Calculated properties

1. MgHg3Te4 (P-43m), interstitial Ni: r2SCAN+rVV10 (remark: may include the filling of a band) binding energy of one added Ni atom -1.43 eV
2. orthorhombic ZrTi₂N₄ (Cmcm), neutral N vacancy: r²SCAN change of the net moment by a vacancy 0.00 μB
3. Mg2NiIrO6 (R3): r2SCAN+U formation energy -1.8 eV/atom
4. monoclinic HfVO₄ (P2/c), ion: Cu, by: interstitial, directions: 1: HSE06 (on a learned potential's structures, which DFT didn't relax again where its forces were small, with any size correction from that potential's own relaxations, and in HSE06's lattice) migration barrier for interstitial Cu along the easiest path, by HSE06 0.7 eV
5. rhombohedral MnZrO₃ (R3̄): r2SCAN+U volume 12 Å³/atom
6. c-In₂O₃, interstitial Li: r²SCAN volume that one added Li atom takes up 10.7 Å³, change of the cell's net moment with one Li atom added 0.00 μB
7. monoclinic Sr₄Cu₂O₇ (P2₁/c): r2SCAN+U net magnetic moment 0.0 μB/atom
8. trigonal CoNi₈ (P3̄m1), (0001) surface plane: r²SCAN surface energy 2.0 J/m2
9. Cu2In2Se3S (C2): HSE06 with spin-orbit coupling where it matters, at 300 K density-of-states mass of the holes in HSE06 0.90 mₑ
10. tetragonal NdGaSb₂ (I4̄2d), (114) surface plane: r²SCAN surface energy 0.7 J/m2
11. Sc2NiGe (P21/m): r2SCAN+rVV10 volume 18 Å³/atom
12. orthorhombic Na₅YO₄ (Immm): r2SCAN+rVV10 bulk modulus 63 GPa
13. monoclinic Ba(SCN)Cl (P2₁/m): HSEsol volume 23 Å³/atom; vs observed: volume = 23.32 Å³/atom (diffraction)
14. monoclinic Cs₆GaSb₃ (P2₁/m): HSE net magnetic moment 0.0 μB/atom
15. rhombohedral Ca₂PI (R3̄m): r²SCAN formation energy -1.6 eV/atom
16. hexagonal HfSe (P6̄m2): r²SCAN elongation of the equilibrium shape 1, flatness of the equilibrium shape 1.143, share of the equilibrium shape on its main form of face 45 %, mean surface energy of the equilibrium shape 1.49 J/m², formation energy of a 5 nm particle -1.107 eV per atom, sphericity of the equilibrium shape 0.96